DFT results

We ran r²SCAN on In₄PdPt₃ (Im3̄m) (-0.75% [110] uniaxial strain) and found that its volume is 17.6 Å³ per atom.
When CaFMgP (P4/nmm) is calculated with rev-vdW-DF2, the volume is 17.8 Å³ per atom.
When Zr2PtSiGe (I4/m) is calculated with PBEsol, the volume is 17.0 Å³ per atom.
We ran r²SCAN on Sb₄Y₂Zn (P4̄m2) and found that its volume is 26.4 Å³ per atom.
Experiment gives unstrained O2Se (P42/mbc) a volume of 14.75 Å³/atom (286 K, diffraction). When O₂Se (Pmc2₁) (under biaxial strain of -0.75% in the (100) plane) is calculated with r2SCAN+D3(BJ), the volume is 13.8 Å³ per atom.
We ran SevenNet-l3i5 (machine-learned potential) on BaO₆PbSn₂ (Pmm2) (under biaxial strain of -4.5% in the (010) plane) and found that its volume is 13.6 Å³ per atom.
We ran PET-OMAD-S (machine-learned potential) on Au2CuSn4 (C2/m) (at 0.5 GPa) and found that its volume is 21.9 Å³ per atom.
We ran r²SCAN on Au₃Ba₈Cu₃Zn₂ (P1) and found that its volume is 34.1 Å³ per atom.
When MgCu4Sn (F-43m) (-1.5% uniaxial strain along [001]) is calculated with r²SCAN, the volume is 14.2 Å³ per atom.
When ordered CuAl₀.₅Ga₀.₅S₀.₅Se₁.₅ (P1) is calculated with r²SCAN, the volume is 20.9 Å³ per atom.
In experiments on Si2Ti (Fddd), the volume is 14.14 Å³/atom (diffraction). When hexagonal C40 Si₂Ti is calculated with r²SCAN, the volume is 14.0 Å³ per atom.
When Al₇As₂Sb₅ (R3m) (under biaxial strain of -1% in the (0001) plane) is calculated with PET-OMAD-S (machine-learned potential), the volume is 26.9 Å³ per atom.
When HfMgPtZn (P4₂/mmc) is calculated with r2SCAN+rVV10, the volume is 16.8 Å³ per atom.
We ran PET-OMat-S (machine-learned potential) on AlCTi₂ MAX phase and found that its volume is 14.0 Å³ per atom.
When Cu₃Fe₆Ni₂Pd (P4/mmm) is calculated with PBEsol, the volume is 11.5 Å³ per atom.
We ran HSE06+D3 on PTeYZn (R3̄m) and found that its volume is 25.2 Å³ per atom.
When P2Zn3 (P42/nmc) at ambient pressure is measured, the volume is 18.59 Å³/atom (diffraction). When α-P₂Zn₃ (P4₂/nmc) (P = 5 GPa) is calculated with PBEsol, the volume is 16.9 Å³ per atom.
When Co₃Fe₄Pt (C2/m) is calculated with SevenNet-0 (machine-learned potential), the volume is 11.9 Å³ per atom.
We ran LDA on Al₃Hf₃Hg₂Ir (P6̄2m) (P = 12 GPa) and found that its volume is 16.6 Å³ per atom.
We ran r²SCAN on Al₃Cr₄Hf (P4/mmm) and found that its volume is 14.9 Å³ per atom.
We ran SevenNet-0 (machine-learned potential) on Sr2Ag2SeTeF2 (P4mm) and found that its volume is 22.0 Å³ per atom.
As measured, unstrained Mn3Si (Fm-3m) has a volume of 11.71 Å³/atom (diffraction). When Heusler-type Mn₃Si (-0.5% [111] uniaxial strain) is calculated with LDA, the volume is 10.4 Å³ per atom.
When C₄Mo₂TaW (P3m1) (under biaxial strain of +2% in the (0001) plane) is calculated with LDA, the volume is 10.6 Å³ per atom.
We ran HSE06 on BiPd₅ (Cmme) (+1.5% [100] uniaxial strain) and found that its volume is 16.3 Å³ per atom.